Simulation summary

When 2H-tantalum disulphide (at 3 GPa) is calculated with PBE+D3(BJ), the cell parameter a is 3.272 Å, the lattice constant c is 11.63 Å, the mass density is 7.549 g/cm^3, the average nearest-neighbor distance is 2.454 Å, the shortest Ta–neighbor distance in the first coordination shell is 2.454 Å and the distance from Ta to its farthest first-shell neighbor is 2.454 Å. Experimentally, TaS2 (2H, P63/mmc) at ambient pressure has a = 3.34 Å. Experimentally, TaS2 (hexagonal, P63/mmc) at ambient pressure has a density of 6.86 g/cm³. We ran DFT-PBE on Ta2O5 [Pmmn] (+0.5% biaxial strain in the (001) plane) and found that its cell parameter a is 3.889 Å, its lattice parameter b is 13.19 Å, its lattice constant c is 3.896 Å, its mass density is 7.343 g/cm^3, its average nearest-neighbor distance is 1.935 Å and its shortest Ta–neighbor distance in the first coordination shell is 1.900 Å. In experiments on unstrained Ta2O5 (orthorhombic), the density is 8.27 g/cm³. When La2Mn2In [P4/mbm] is calculated with DFT-PBE, the cell parameter a is 7.596 Å and the lattice constant c is 4.305 Å. When Ni3Ag3Sn2 [Pmm2] is calculated with DFT-r2SCAN (remark: doubtful: it includes the strain energy of another functional's geometry), the formation energy per atom is 0.10 eV per atom. When LuFe4B [P6/mmm] is calculated with DFT-PBE, the magnetization M is 1.27 Bohr magnetons per atom. Experimentally, it has a saturation moment per atom of 0.87 μB (CeCo4B type, 4.2 K). We ran DFT-HSE06 on In5GaN6 [P3m1] and found that its computed VBM–CBM gap is 0.86 eV. We ran DFT-PBE on RuAl2B6 [R-3m] (58% unlike-species pairs, R-3m ordering) and found that its mass density is 4.722 g/cm^3, its average nearest-neighbor distance is 1.933 Å, its cell parameter a is 5.218 Å and its lattice constant c is 19.68 Å. When InGa2AlO6 [Cm] (+2% uniaxial strain along [001]) is calculated with DFT-PBEsol, the computed VBM–CBM gap is 1.85 eV. When γ-titanium monohydride [P4_2/mmc] (biaxially strained by +2.4% in the (001) plane) is calculated with WC, the mean density of states in a window of roughly ±0.2 eV centred on E_F is 0.592 states/eV per atom, the mean Fermi velocity ⟨v_F⟩ is 2.487 10⁵ m/s, the total energy per atom referenced to zero strain is 6.298 meV/atom and the mean in-plane stress (negative in compression) is 4.102 GPa. When CdMnS2 [Cm] (uniaxially strained by +1.2% along [100]) is calculated with DFT (LDA) (remark: doubtful), the harmonic mean of the directional hole effective masses is 0.777 mₑ. We ran DFT-PBE on AuCuSn2 [P-3m1] and found that its mean density of states in a window of roughly ±0.4 eV centred on E_F is 0.326 states/eV per atom. When GeSi4C5 [P3m1] (at the lattice parameters of SnSi4C5) is calculated with DFT-PBE, the average nearest-neighbor distance is 1.951 Å and the mean distance d_avg of the 4 nearest atoms from the Ge site is 2.003 Å. We ran PET-MAD-S 1.6 (machine-learned potential) on AgTe [F-43m] (remark: without LO-TO splitting) and found that its highest Γ-point phonon frequency is 145 1/cm. We ran DFT-r2SCAN on AgCd [P-6m2] and found that its bulk modulus K is 82 GPa. When CaZn3O4 [I-42m] (uniaxially strained by +1% along [100]) is calculated with GLLB-SC, the computed lowest direct bandgap is 3.427 eV. We ran revPBE on AlB2-type vanadium diboride and found that its average volume per atom is 8.0 A^3/atom. As measured, it has a volume of 7.82 Å³/atom (diffraction). When an isolated sheet of Ge2SSe (uniaxial strain ε_xx = +4%, x ∥ shortest lattice vector) is calculated with DFT (LDA), the total energy per atom referenced to zero strain is 7.022 meV/atom and the in-plane uniaxial stress (+ tensile, − compressive) is 1.515 N/m. We ran DFT (LDA) on SrCaHf2O6 [P4/mmm] (remark: doubtful) and found that its harmonic mean of the directional hole effective masses is 1.206 mₑ. When columbium [Im-3m] is calculated with RPBE, the mean density of states in a window of roughly ±0.2 eV centred on E_F is 1.571 states/eV per atom and the mean Fermi velocity ⟨v_F⟩ is 5.419 10⁵ m/s. We ran DFT-PBEsol on SnGe3 [P-4m2] and found that its computed VBM–CBM gap is 0.00 eV. We ran DFT-PBE on EuOs4Sb12 [Im-3] (+3% uniaxial strain along [111]) and found that its magnetization M is 0.36 Bohr magnetons per atom. In the lab, unstrained EuOs4Sb12 (filled skutterudite, Im-3) shows a saturation moment per atom of 0.353 μB (single crystal, printed per Eu). We ran DFT (LDA) on ZrN [Fm-3m] (on the lattice of InN) and found that its mean density of states in a window of roughly ±0.2 eV centred on E_F is 0.341 states/eV per atom, its mean Fermi velocity ⟨v_F⟩ is 10.03 10⁵ m/s, its Hill-averaged shear modulus G_H is 147.8 GPa, its polycrystalline Young's modulus (Hill) is 363.4 GPa, its elastic constant C11 is 485.9 GPa and its elastic constant C12 is 93.23 GPa. In experiments on unstrained ZrN (cubic rocksalt, Fm-3m), the shear modulus is 157 GPa. In experiments on unstrained ZrN (fcc, Fm-3m), the Young's modulus is 510 GPa. In experiments on unstrained ZrN (rock salt, Fm-3m), the C11 is 471 GPa and the C12 is 88 GPa. When Mn2STe [Pm] (uniaxially strained by +0.75% along [100]) is calculated with DFT-PBEsol, the average volume per atom is 21.8 A^3/atom. We ran DFT-PBEsol on FePdB [Ima2] and found that its mass density is 9.304 g/cm^3, its average nearest-neighbor distance is 2.212 Å, its cell parameter a is 4.518 Å, its lattice parameter b is 5.288 Å, its lattice constant c is 5.172 Å and its mean distance d_avg of the 15 nearest atoms from the Pd site is 2.609 Å.